{"compound": "Ba3SiO5", "space_group": "I4/mcm", "method": "DD-RSH-CAM with spin-orbit coupling", "calculated band gap [eV]": 6.50}
{"compound": "strontium yttrium copper sulfide SrYCuS3", "space_group": "Pnma", "method": "HSE", "calculated band gap [eV]": 2.24}
{"compound": "lithium vanadium oxide Li6V2O7", "space_group": "P-1", "method": "r²SCAN+rVV10", "calculated band gap [eV]": 0.81}
{"compound": "zinc beryllium sulfide Zn3BeS4", "space_group": "R3m", "method": "DD-r²SCANH with spin-orbit coupling", "calculated band gap [eV]": 4.42}
{"compound": "Ca3PtBi2 intermetallic", "space_group": "Pnma", "method": "r²SCAN", "calculated band gap [eV]": 0.00}
{"compound": "Bi2Ir2O7", "space_group": "Fd-3m", "method": "HSE", "calculated band gap [eV]": 0.00, "measured": "band gap = 0 eV (a metal, no gap)"}
{"compound": "Ba4ZrRu3O12", "space_group": "R-3m", "method": "HSE", "calculated band gap [eV]": 1.33}
{"compound": "strontium cadmium phosphide Sr2CdP2", "space_group": "Cmc21", "method": "HSE", "calculated band gap [eV]": 1.66}
{"compound": "W18Se35S", "space_group": "P3m1", "method": "HSE", "calculated band gap [eV]": 1.51}
{"compound": "pyrochlore bismuth stannate", "space_group": "Fd-3m", "method": "an optimally tuned hybrid with spin-orbit coupling", "calculated band gap [eV]": 3.68, "measured": "Bi2Sn2O7 (phase not stated): optical gap = 2.75 eV (Tauc plot, hydrothermal powder, UV-vis diffuse reflectance)"}
{"compound": "Dy4Te3S4", "space_group": "C2/m", "method": "HSE", "remark": "4f levels left out", "calculated band gap [eV]": 2.07}
{"compound": "Cu2ZnSiSeS3", "space_group": "Cm", "method": "HSE", "calculated band gap [eV]": 2.28}
{"compound": "radium copper scandium oxide Ra2CuScO4", "space_group": "P4/mmm", "method": "r²SCAN", "calculated band gap [eV]": 2.62}
{"compound": "nickel aluminum telluride Ni6AlTe2", "space_group": "I4mm", "method": "r²SCAN", "calculated band gap [eV]": 0.00}
{"compound": "thallium manganese chloride Tl2MnCl4", "space_group": "P21/m", "method": "HSE", "calculated band gap [eV]": 4.35}
{"compound": "LiGeSbTe3", "space_group": "P3m1", "method": "HSE", "calculated band gap [eV]": 1.08}
{"compound": "tin ruthenium oxide Sn11RuO24", "space_group": "Pmmm", "method": "HSEsol", "calculated band gap [eV]": 2.45}
{"compound": "calcium bismuth oxide CaBi4O8", "space_group": "P-1", "method": "DD-r²SCANH with spin-orbit coupling", "calculated band gap [eV]": 2.17}
{"compound": "Ag16Cd7AuSi8O32", "space_group": "P1", "method": "r²SCAN", "calculated band gap [eV]": 0.16}
{"compound": "neodymium bismuth oxide Nd3BiO6", "space_group": "R-3", "method": "HSE", "remark": "4f levels left out", "calculated band gap [eV]": 3.80}
{"compound": "Bi2W3O10(TeO3)2", "space_group": "C2/c", "method": "HSE06 with spin-orbit coupling", "calculated band gap [eV]": 3.95}
{"compound": "Sc2AlSi2", "space_group": "P4/mbm", "system": "no spin", "method": "r²SCAN+rVV10", "calculated band gap [eV]": 0.00}
{"compound": "weberite-type La3TaO7", "method": "HSE", "calculated band gap [eV]": 5.09, "measured": "band gap = 4.6 eV (orthorhombic weberite)"}
{"compound": "Sc6AsS4", "space_group": "Cmcm", "method": "r²SCAN", "calculated band gap [eV]": 0.00}